DFT results

According to r2SCAN+D4, Zn2PN3 (Cmc21) has a formation energy from the elements of -0.61 eV atom⁻¹. At the revTPSS level, trirutile-type MgTa2O6 shows a calculated E_g^dir of 3.050 eV. In the lab, it shows an optical gap of 4.28 eV (at an unstated temperature, from the absorption edge in transmission, on a single crystal).